First-principles data

crystal; space group; system; expt.; functional; remark; result
SrTi2SnS6; P4/mmm; at 4 GPa; -; vdW-DF; -; calculated energy band gap 0.00 eV
MnP-type palladium monogermanide; Pnma; -0.75% uniaxial strain along [001]; -; DFT-PBE; doubtful: the k-mesh, or the interpolation on it, may be too coarse; DOS within ~0.2 eV of EF 0.252 states/eV per atom
PtSe2; -; sheet, +2.4% biaxial strain in its plane; -; DFT-PBE; -; "average nearest-neighbor distance ⟨dNN⟩ 2.548 Å; thickness between the outermost atoms 2.519 Å; d_min(Se–first shell) 2.548 Å; maximum first-shell Se–neighbour separation r_max 2.548 Å"
stishovite (SiO2); P42/mnm; +1.2% shear strain between [001] and [100]; unstrained SiO2 (P42/mnm): optical gap 8.75 eV (single crystal, 290 K, optical absorption threshold); GW (G₀W₀@PBE); -; calculated energy band gap 7.55 eV